{"compound": "Sn2STeSe2", "space_group": "Cm, No. 8", "method": "PET-MAD-S 1.6+D3(BJ) (machine-learned potential)", "remark": "doubtful: it relaxed to a cell whose proportions differ from the given one's by over 8%; without LO-TO splitting", "highest zone-center phonon [cm-1]": 348}
{"compound": "Ca-Mg-Pd compound Ca2Mg3Pd", "space_group": "R-3m, No. 166", "method": "SevenNet-l3i5 (machine-learned potential)", "remark": "without LO-TO splitting", "highest zone-center phonon [cm-1]": 274}
{"compound": "SiGe3", "space_group": "R3m", "system": "+3% biaxial strain in the (0001) plane", "method": "r2SCAN", "remark": "without LO-TO splitting", "highest zone-center phonon [cm-1]": 395}
{"compound": "Mn-Fe compound Mn2Fe3", "space_group": "Fmmm, No. 69", "system": "under 3 GPa", "method": "PBEsol", "remark": "without LO-TO splitting", "highest zone-center phonon [cm-1]": 327}
{"compound": "KN3", "space_group": "R-3m", "method": "r2SCAN", "remark": "without LO-TO splitting", "highest zone-center phonon [cm-1]": 2226, "observed": "KN3 (I4/mcm): highest zone-centre phonon 2030 cm⁻¹ (powder, IR spectroscopy)"}
{"compound": "Sn3Ge4C", "space_group": "P3m1, No. 156", "system": "+1% uniaxial deformation along [0001]", "method": "r2SCAN", "remark": "without LO-TO splitting", "highest zone-center phonon [cm-1]": 562}
{"compound": "Ni2SiO4", "space_group": "Fd-3m, No. 227", "system": "biaxially strained by -1.5% in the (111) plane", "method": "r2SCAN", "remark": "without LO-TO splitting", "highest zone-center phonon [cm-1]": 853, "observed": "unstrained Ni2SiO4 (Fd-3m): highest zone-centre phonon 848 cm⁻¹ (Raman)"}
{"compound": "Zn-Ti-Pt compound ZnTiPt6", "space_group": "P4/mmm, No. 123", "method": "SevenNet-0 (machine-learned potential)", "remark": "without LO-TO splitting", "highest zone-center phonon [cm-1]": 170}
{"compound": "CsRb2NaF4", "space_group": "Imm2", "method": "r2SCAN", "remark": "without LO-TO splitting", "highest zone-center phonon [cm-1]": 322}
{"compound": "Pd-In-Bi compound PdInBi", "space_group": "P63mc, No. 186", "method": "PBEsol", "remark": "without LO-TO splitting", "highest zone-center phonon [cm-1]": 156}
{"compound": "AgGaSeTe", "space_group": "Cc, No. 9", "system": "under 3 GPa", "method": "MACE-MPA-0 (machine-learned potential)", "remark": "without LO-TO splitting", "highest zone-center phonon [cm-1]": 231}
{"compound": "silver zinc aluminum silicide Ag2Zn4AlSi", "space_group": "P-6m2, No. 187", "method": "PBEsol", "remark": "without LO-TO splitting", "highest zone-center phonon [cm-1]": 297}
{"compound": "BaMnSnSb", "space_group": "Cmcm", "method": "r2SCAN", "remark": "without LO-TO splitting", "highest zone-center phonon [cm-1]": 180}
{"compound": "strontium cadmium copper oxide SrCdCu4O6", "space_group": "Pmm2, No. 25", "system": "biaxially strained by +3.6% in the (001) plane", "method": "MACE-MPA-0 (machine-learned potential)", "remark": "without LO-TO splitting", "highest zone-center phonon [cm-1]": 531}
{"compound": "sodium indium bismuth chloride Na2InBiCl6", "space_group": "R3, No. 146", "method": "SevenNet-l3i5 (machine-learned potential)", "remark": "without LO-TO splitting", "highest zone-center phonon [cm-1]": 229}
{"compound": "LaV2Si2C", "space_group": "P4/mmm", "method": "HSE06", "remark": "without LO-TO splitting", "highest zone-center phonon [cm-1]": 610}